Q: What does DFT-r2SCAN give for Sc3TaN4 (P63/mmc)?
A: The shear modulus is 190 GPa and the Young's modulus is 455 GPa.

Task: estimate the r²SCAN+rVV10 result for Pbcn BiVO4(010) on Pnma GeS(001).
Answer: ideal work of separation (W_sep) 0.309 J/m2, minimum interfacial distance 2.76 Å and potential step due to the interface dipole 0.453 eV

Task: estimate the r²SCAN+rVV10 result for the Pt3Ge(112) [I4/mcm]/aluminum arsenide (110) [F-43m] interface.
Answer: minimum interfacial distance 2.38 Å and potential step due to the interface dipole 0.628 eV

Task: estimate the r²SCAN+rVV10 result for the chromium germanium telluride (0001) [R-3]/zirconium diselenide (0001) [P-3m1] interface.
Answer: ideal work of separation (W_sep) 0.331 J/m2, minimum interfacial distance 3.89 Å and potential step due to the interface dipole -0.624 eV

Q: What does r²SCAN+rVV10 give for the tantalum(110) [Im-3m]/BST50(100) [I4mm] [perovskite (110)] interface (remark: this method failed a lab check: work of separation)?
A: The ideal work of separation (W_sep) is 2.32 J/m2.

Task: estimate the DFT-PBEsol result for PtTl2 (I4/mcm) (compare: mixture).
Answer: PBEsol equilibrium volume 21.81 Å3/atom and formation energy calculated with the PBEsol functional -0.078 eV/atom
In the lab, it shows a volume of 21.58 Å³/atom (diffraction).

Task: estimate the r²SCAN+rVV10 result for the Si3Ge(112) [P-4m2] [diamond structure (110)]/yttrium fluoride (010) [Pnma] interface.
Answer: ideal work of separation (W_sep) 0.463 J/m2, minimum interfacial distance 1.70 Å and potential step due to the interface dipole 0.826 eV

Task: estimate the r²SCAN+rVV10 result for the molybdenum ditelluride (001) [P21/m]/hafnium germanate (112) [I41/a] interface.
Answer: minimum interfacial distance 2.87 Å and potential step due to the interface dipole -0.932 eV

Q: What does r²SCAN+rVV10 give for the xenon(110) [Fm-3m]/silica(10-11) [P3221] interface, coincidence cell 2?
A: The minimum interfacial distance is 2.59 Å.

Q: What does r²SCAN+rVV10 with HSE06 band edges give for the calcium metaantimonate (11-20) [P-31m]/alumina(01-12) [R-3c] interface?
A: The VBO (CaSb2O6 − Al2O3) is -0.923 eV and the CBO (CaSb2O6 − Al2O3) is -4.31 eV.

Task: estimate the r²SCAN+rVV10 result for the iron(110) [Im-3m]/aluminum antimonide (110) [F-43m] interface (remark: this method failed a lab check: work of separation).
Answer: ideal work of separation (W_sep) 2.27 J/m2

Task: estimate the r²SCAN+rVV10 with HSE06 band edges result for the indium arsenide (110) [F-43m]/calcium titanate (100) [Pnma] interface.
Answer: VBO (InAs − CaTiO3) 2.69 eV and CBO (InAs − CaTiO3) -0.950 eV

Task: estimate the r²SCAN+rVV10 result for the germanium telluride (11-20) [R3m]/carbon(110) [Fd-3m] interface.
Answer: minimum interfacial distance 2.05 Å

Q: What does r²SCAN+rVV10 give for a vertical WTeSe/molybdenum sulfide selenide heterostructure of monolayers?
A: The adhesion energy is 17.6 meV/Å², the interlayer distance is 3.43 Å and the interface dipole barrier is -0.0723 eV.

Task: estimate the r²SCAN+rVV10 result for Zr(0001) on Ta2C(0001) (anti-CdI2 structure).
Answer: separation work 4.48 J/m2, Wad (capped at 2γ_metal) 3.90 J/m2, equilibrium contact angle 0 deg and interfacial distance 2.57 Å

Task: estimate the r²SCAN+rVV10 with HSE06 band edges result for the Ca2AsI(10-14) [R-3m]/gallium nitride (100) [F-43m] interface.
Answer: VBO (Ca2AsI − GaN) 1.64 eV and CBO (Ca2AsI − GaN) 0.744 eV

Task: estimate the r²SCAN+rVV10 result for the vanadium diboride (10-11) [P6/mmm]/yttrium tantalate (010) [P2/c] interface.
Answer: minimum interfacial distance 2.14 Å and potential step due to the interface dipole 0.720 eV

Task: estimate the r²SCAN+rVV10 result for the ditungsten carbide (101) [Pbcn]/zirconia(101) [P42/nmc] interface.
Answer: minimum interfacial distance 1.97 Å and potential step due to the interface dipole 0.247 eV

Q: What does r²SCAN+rVV10 with HSE06 band edges give for Cmc21 Si2N2O(110) on Ima2 Ca2Ga2O5(010)?
A: The VBO (Si2N2O − Ca2Ga2O5) is 0.489 eV and the CBO (Si2N2O − Ca2Ga2O5) is 3.13 eV.

Task: estimate the r²SCAN+rVV10 with HSE06 band edges result for Fm-3m Pt(111) on I-42d CuPN2(110) (remark: this method failed a lab check: a barrier's change between two metals on one substrate).
Answer: Schottky barrier height for electrons 2.08 eV and Schottky barrier height for holes 1.21 eV

Task: estimate the DFT-r2SCAN result for Ca6TiO8 (Fm-3m).
Answer: volume 13.9 Å3/atom

Q: What does r²SCAN+rVV10 give for the boron arsenide (110) [F-43m]/silica(001) [I-42d] interface?
A: The ideal work of separation (W_sep) is 0.744 J/m2, the minimum interfacial distance is 1.44 Å and the potential step due to the interface dipole is 0.108 eV.

Task: estimate the r²SCAN+rVV10 result for the trinickel diselenide (10-11) [R32]/tantalum(100) [Im-3m] interface.
Answer: ideal work of separation (W_sep) 3.70 J/m2, minimum interfacial distance 2.45 Å and junction contact potential 0.717 eV

Task: estimate the DFT-r2SCAN result for YZr4N4 (I4/m).
Answer: mass density 6.71 g cm⁻³, energy relative to the most stable decomposition products 37 meV per atom, cohesive energy 6.85 eV/atom and DOS at the Fermi level 0.33 per eV per atom

Task: estimate the r²SCAN+rVV10 result for the niobium(100) [Im-3m]/Ag2ZnSiS4(010) [Pc] interface.
Answer: minimum interfacial distance 2.39 Å and potential step due to the interface dipole -0.954 eV

Q: What does r²SCAN+rVV10 with HSE06 band edges give for Fm-3m Au(100) on Ibam SiSe2(110) (remark: this method failed a lab check: a barrier's change between two metals on one substrate)?
A: The Schottky barrier height for electrons is 0.513 eV and the Schottky barrier height for holes is 2.14 eV.

Q: What does DFT-r2SCAN give for tin deposited on indium phosphide (001)?
A: The interfacial energy is 0.433 J/m2.

Q: What does r²SCAN+rVV10 with HSE06 band edges give for a palladium monosilicide (011) [Pnma] contact on boron arsenide (111)B [F-43m] (remark: this method failed a lab check: a barrier's change between two metals on one substrate)?
A: The Schottky barrier height for electrons is 1.41 eV and the Schottky barrier height for holes is 0.342 eV.

Q: What does DFT-r2SCAN give for the (112) surface of UNiAs2 (P4/nmm)?
A: The work function Φ is 4.00 eV.

Q: What does DFT-r2SCAN give for SrWN3 (P1)?
A: The mass density is 7.25 g cm⁻³, the energy relative to the most stable decomposition products is 51 meV per atom and the cohesive energy is 5.65 eV/atom.

Task: estimate the r²SCAN+rVV10 result for the carbon(0001) [P63/mmc]/AgScO2(0001) [R-3m] interface.
Answer: minimum interfacial distance 2.40 Å and potential step due to the interface dipole 0.182 eV

Q: What does r²SCAN+rVV10 give for the yttrium diboride (10-10) [P6/mmm]/Cd2GeAs4(100) [Pnma] interface (remark: this method failed a lab check: work of separation)?
A: The ideal work of separation (W_sep) is 1.79 J/m2.